Gd-Au-Sn compound GdAuSn in F-43m, lattice fixed to that of ScAuSn by GGA-PBEsol → magnetic moment 2.33 Bohr magnetons per atom
La-Ni-Cu compound LaNi₄Cu in P-6m2, +1.5% uniaxial deformation along [0001] by SCAN (remark: doubtful) → magnetic moment 0.16 Bohr magnetons per atom
Nb-Mo-Co compound Nb₃MoCo₈ in P-4m2, 3 GPa by r²SCAN → magnetic moment 1.17 Bohr magnetons per atom
FeZnS₃O₈ in C2 by PBE+U → magnetic moment 0.00 Bohr magnetons per atom
AgHgFeF6 in P-31c by PBE+U → magnetic moment 0.00 Bohr magnetons per atom
Fe-Ni compound Fe₂Ni₅ in C2/m, under biaxial strain of +4.5% in the (001) plane by GGA-PBEsol → magnetic moment 1.20 Bohr magnetons per atom
SnFeGe (tin iron germanide) in Ima2, ferromagnetic (100) sheets with alternating magnetization by GGA-PBE → magnetic moment 0.00 Bohr magnetons per atom
CaTiAsI in Pmm2 by revPBE → magnetic moment 0.50 Bohr magnetons per atom
PrSmO₃ (praseodymium samarium oxide) in P3m1 by r²SCAN → magnetic moment 1.40 Bohr magnetons per atom
CrMnB8 in C2/m by GGA-PBEsol → magnetic moment 0.05 Bohr magnetons per atom
tetragonal rutile vanadium dioxide, +2% [001] uniaxial strain, lateral dimensions fixed by r²SCAN+rVV10 → magnetic moment 0.33 Bohr magnetons per atom
MgVPCl in P4/mmm, under biaxial strain of -1.5% in the (001) plane by GGA-PBEsol → magnetic moment 0.00 Bohr magnetons per atom
TaCrMoC₃ (tantalum chromium molybdenum carbide) in P3m1, under biaxial strain of +2% in the (0001) plane by GGA-PBEsol → magnetic moment 0.27 Bohr magnetons per atom
antiperovskite Fe₃GaC, spin-polarized, FM by rSCAN → magnetic moment 1.07 Bohr magnetons per atom
dhcp cobalt by GGA-PBEsol → magnetic moment 1.58 Bohr magnetons per atom [observed: Co (phase not stated): saturation moment per atom = 1.72 μB (saturation moment)]
manganese sulfide in I-4m2, under biaxial strain of +1% in the (001) plane by GGA-PBEsol → magnetic moment 0.00 Bohr magnetons per atom
Mn3PtO in P-4m2, on the lattice of Mn3PtN by r²SCAN → magnetic moment 0.00 Bohr magnetons per atom
vanadium monoxide in I4/mmm, 4 GPa by PBE+U → magnetic moment 0.00 Bohr magnetons per atom
Co₄GeSi in P-6m2, lattice fixed to that of Pd₄GeSi by GGA-PBE → magnetic moment 0.73 Bohr magnetons per atom
EuZn₂As₂ (europium zinc arsenide) in P-3m1 by GGA-PBE → magnetic moment 1.40 Bohr magnetons per atom [observed: saturation moment per atom = 1.4 μB (trigonal, single crystal, 2 K, VSM magnetization)]
Mn₂FeO₆ (manganese iron oxide), free-standing 2D crystal by r²SCAN (remark: not the ground state) → magnetic moment 1.11 Bohr magnetons per atom
Na2FeSnO4 in Pmn21 by r²SCAN → magnetic moment 0.51 Bohr magnetons per atom
Cr₃SiP in P-42₁m by GGA-PBEsol → magnetic moment 0.16 Bohr magnetons per atom
Cu₂Cr₂V₂O₁₁ (copper chromium vanadium oxide) in C2/m by PBE+U → magnetic moment 0.12 Bohr magnetons per atom